First-principles data

fcc Pd, Pt_Pd, 1/27 substitution by MACE-MPA-0 (machine-learned potential) -> substitution energy E_sub -0.07 eV
Ti2Zr2CN3 [R-3m], F_N (next to 3 Ti and 3 Zr), 1/12 substitution by r2SCAN meta-GGA -> D(E) averaged from about 0.4 eV below to about 0.4 eV above EF 0.325 states/eV per atom
LaCuOSe [P4/nmm], (100) surface, 4.0 Å film by LAK (remark: doubtful: it includes the strain energy of another functional's geometry) -> specific surface energy 0.70 J m⁻²
SnSi9 [Cm], neutral Si vacancy (site 8 of 9), 30-atom cell by r2SCAN meta-GGA -> mean outward relaxation of the nearest neighbours around the defect -0.068 Å, largest atomic shift in the host crystal 0.141 Å
AgAu [R-3m] by PET-OMat-S (machine-learned potential) -> formation enthalpy -0.03 eV atom⁻¹; vs expt.: Ag0.5Au0.5 (alloy, Fm-3m): formation enthalpy = -0.95 kcal/mol (solid solution)
SnGe [F-43m], (110)-oriented surface, H-capped slab of thickness 6.6 Å by DFT (PBE) -> slab thickness between the outermost non-H nuclei 4.291 Å, minimum pair distance r_min (H atoms omitted) 2.657 Å
Zn2PI [R3m] by PBE+D3(BJ) -> elastic constant C13 9.74 GPa, elastic constant C33 44.13 GPa, elastic constant C44 2.97 GPa, Voigt-Reuss-Hill Poisson ratio ν_VRH 0.340
Al3As2Sb [Imm2], (100)-oriented surface, 8.3 Å thin film by DFT (PBE) -> ionization energy 5.04 eV
NiCoVSi3 [R3m] by DFT-LDA -> D(E) averaged from about 0.4 eV below to about 0.4 eV above EF 0.568 states/eV per atom
bcc In by DFT (PBE) -> D(E) averaged from about 0.4 eV below to about 0.4 eV above EF 0.479 states/eV per atom, direction-averaged Drude plasma frequency 9.829 eV, ρ × λ (directional average) 7.583 10⁻¹⁶ Ω m²; vs expt.: In (I4/mmm): plasma energy = 10.9 eV (unrestricted Drude plus two-Lorentz fit)
1H-AlCaSi, (11-20)-oriented surface, 12.6 Å thin film by MACE-MPA-0 (machine-learned potential) -> specific surface energy 0.96 J m⁻²
2H-WSSe, isolated sheet, 1-layer by DFT (PBE) (remark: doubtful) -> CBM depth below vacuum 4.08 eV
Ga2InP3 [P3m1] by DFT (PBEsol) -> cell length a 3.945 Å, c-axis length 9.707 Å, crystallographic density Dx 4.407 g/cm3, average nearest-neighbor distance 2.380 Å, shortest interatomic distance 2.343 Å
GaSe, As substituting for Se in a sheet, 25% As by DFT (PBE) -> vertical distance between the top and bottom atoms 4.662 Å, ⟨d⟩ from the doped site to its 3 NNs 2.426 Å, relative change in area per atom 4.665 %
MnFeSSe [R3m], (11-20)-oriented surface, 3.5 Å thin film by HSE06 hybrid DFT -> largest atomic spin magnetic moment 4.063 μ_B
WTaN2 [Pmc21], (010)-oriented surface, 5.8 Å thin film by PET-MAD-S 1.6 (machine-learned potential) -> specific surface energy 2.70 J m⁻²
Janus SnSSe, isolated sheet, thickness of 3 layers by PBE+D3(BJ) (remark: doubtful) -> CBM depth below vacuum 5.72 eV
Zr2Si [I4/mcm], (101)-oriented surface, 4.1 Å thin film by RPBE -> D(E) averaged from about 0.2 eV below to about 0.2 eV above EF 1.045 states/eV per atom
Ge2Sc2Se5 [P-3m1] by rev-vdW-DF2 -> formation enthalpy -1.03 eV atom⁻¹
AgAlCo4Ta2 [Cmmm] by DFT (PBE) -> crystallographic density Dx 11.33 g/cm3, average nearest-neighbor distance 2.540 Å, mean Ag–neighbor distance (12 nearest neighbors) 2.724 Å, mean Al–neighbor distance (12 nearest neighbors) 2.680 Å
Al2Sc3N5 [C2/m] by DFT (PBE) -> theoretical maximum bandgap in the neighbourhood of the Fermi energy 0.447 eV, theoretical HOMO-LUMO gap 0.447 eV
filled skutterudite Fe4LaP12, Al_Fe, doped with 25% aluminum by DFT-LDA -> D(E) averaged from about 0.4 eV below to about 0.4 eV above EF 0.175 states/eV per atom
AuScSi [P-6m2] by PET-OMAD-S (machine-learned potential) -> cell volume per atom 17.2 Å³ per atom; vs expt.: volume = 17.42 Å³/atom (diffraction)
GaZrSrSb [Amm2] by DFT (PBE) -> cell length a 4.036 Å, unit cell dimension b 4.215 Å, c-axis length 12.99 Å, crystallographic density Dx 5.566 g/cm3, average nearest-neighbor distance 2.917 Å, shortest interatomic distance 2.867 Å
GeSc2Te4 [I-4m2], (100)-oriented surface, 5.8 Å thin film by CHGNet 0.3.0 (machine-learned potential) -> specific surface energy 0.14 J m⁻²
AlInO3 [R-3c] by DFT (PBEsol) -> orientationally averaged effective hole mass (harmonic average) 1.673 m₀
Mn3Ge [P63/mmc], (0001)-oriented surface, 4.1 Å thin film by DFT (PBEsol) -> D(E) averaged from about 0.2 eV below to about 0.2 eV above EF 1.024 states/eV per atom, spin polarization ratio near the Fermi energy 31.37 %, largest atomic spin magnetic moment 0.895 μ_B
hexagonal CdS by PW91 -> theoretical maximum bandgap in the neighbourhood of the Fermi energy 1.102 eV, theoretical HOMO-LUMO gap 1.102 eV; vs expt.: band gap = 2.4 eV (295 K)
CdPt2Sr2 [Immm], (100)-oriented surface, 6.8 Å thin film by DFT-LDA -> D(E) averaged from about 0.2 eV below to about 0.2 eV above EF 0.367 states/eV per atom
2H-TaS2, isolated sheet, thickness of 2 layers by r2SCAN meta-GGA -> workfunction 6.08 eV; vs expt.: TaS2 (P63/mmc): work function = 5.6 eV
GeTe [P63/mmc] by DFT (PBE) (remark: doubtful) -> D(E) averaged from about 0.2 eV below to about 0.2 eV above EF 0.126 states/eV per atom
MoW3S5Se3 [P3m1], Sb_Se (site 1 of 3), 1/9 substitution by DFT-LDA (remark: doubtful) -> total spin moment per cell 0.001 μ_B, largest atomic spin magnetic moment 0.000 μ_B